Calculated properties

According to r²SCAN+U, o-terbium manganite has a volume of 11.4 Å³/atom. Experiment gives TbMnO3 (Pnma) a volume of 11.43 Å³/atom (diffraction).
At the DFT-r2SCAN level, MnAlC2 (P63/mmc, hexagonal) shows a volume of 8.6 Å³/atom.
At the DFT-r2SCAN level, YBe2Si2 (C2/m, monoclinic) (NSP calculation) shows a volume of 14.7 Å³/atom.
According to r²SCAN+rVV10, K2CdIn2Bi4 (Cmce, orthorhombic) has a volume of 31.5 Å³/atom.
According to DFT-HSE06, InAl3P4 (P63mc, hexagonal) has a volume of 21.7 Å³/atom.
According to DFT-r2SCAN, Tl3Bi2Mn2Cl13 (Cm, monoclinic) has a volume of 29.3 Å³/atom.
At the DFT-r2SCAN level, RbBiS2 (R-3m, rhombohedral) shows a volume of 28.9 Å³/atom.
According to DFT-r2SCAN, AcAsTe (Pnma, orthorhombic) has a volume of 31.6 Å³/atom.
According to r²SCAN+rVV10, Cu2BI5 (C2, monoclinic) has a volume of 30.2 Å³/atom.
At the DFT-r2SCAN level, CsRbPtAs2 (Cmcm, orthorhombic) shows a volume of 33.1 Å³/atom.
According to r²SCAN+rVV10, BaPb(CO3)2 (Pm, monoclinic) has a volume of 13.6 Å³/atom.
According to r²SCAN+rVV10, In2ZrBr6 (Fm-3m, cubic) has a volume of 31.5 Å³/atom.
According to DFT-HSE06, pyrite-type stannic oxide (Pa-3, cubic) has a volume of 11.0 Å³/atom. Experimentally, SnO2 (P42/mnm) has a volume of 11.92 Å³/atom (diffraction).
According to r²SCAN+U, Ba2CoO3 (C2/c, monoclinic) has a volume of 18.9 Å³/atom.
At the DFT-PBE level, CeTi2Si2 (I4/mmm, tetragonal) shows a volume of 18.8 Å³/atom.
At the HSE06+D3 level, cubic ZnIn2S4 (Fd-3m) shows a volume of 20.8 Å³/atom. As measured, it has a volume of 21.21 Å³/atom (diffraction).
At the HSEsol level, RbKGeF6 (P63mc, hexagonal) shows a volume of 15.4 Å³/atom.
At the DFT-r2SCAN level, Ni4GeSi (Pmc21, orthorhombic) shows a volume of 11.1 Å³/atom.
At the DFT-r2SCAN level, Ba2CaAl3Si3 (P-62m) shows a volume of 26.3 Å³/atom.
At the DFT-r2SCAN level, MoOs5Si4 (P4/mmm, tetragonal) shows a volume of 13.1 Å³/atom.
At the DFT-r2SCAN level, V2TcSi (P42/mmc, tetragonal) shows a volume of 12.9 Å³/atom.
At the r²SCAN+rVV10 level, lead(II) metasilicate (R-3, rhombohedral) shows a volume of 14.1 Å³/atom. As measured, PbSiO3 (P2/c) has a volume of 14.93 Å³/atom (diffraction).
According to r²SCAN+U, Cs3NiO2(O2)2 (P1, triclinic) has a volume of 23.0 Å³/atom.
At the r²SCAN+U level, Mn4TiO6 (I-4, tetragonal) shows a volume of 13.5 Å³/atom.
At the DFT-r2SCAN level, CoPt2 (Immm, orthorhombic) shows a volume of 14.1 Å³/atom.
At the DFT-r2SCAN level, PaAl4 (Imma) shows a volume of 18.9 Å³/atom.
According to DFT-r2SCAN, OsAl2 (P6222, hexagonal) has a volume of 13.8 Å³/atom.
At the r²SCAN+U level, CaMnO2 (I41/amd, tetragonal) shows a volume of 12.3 Å³/atom.
According to DFT-r2SCAN, CuNb3S6 (P3m1, trigonal) has a volume of 18.8 Å³/atom.
At the DFT-r2SCAN level, GdTa2Ge2 (P4/mmm, tetragonal) shows a volume of 19.6 Å³/atom.
At the DFT-r2SCAN level, SrAg4In (P-62m, hexagonal) (NSP calculation) shows a volume of 22.7 Å³/atom.
At the DFT-r2SCAN level, BaYCuS3 (Cmcm) shows a volume of 23.1 Å³/atom.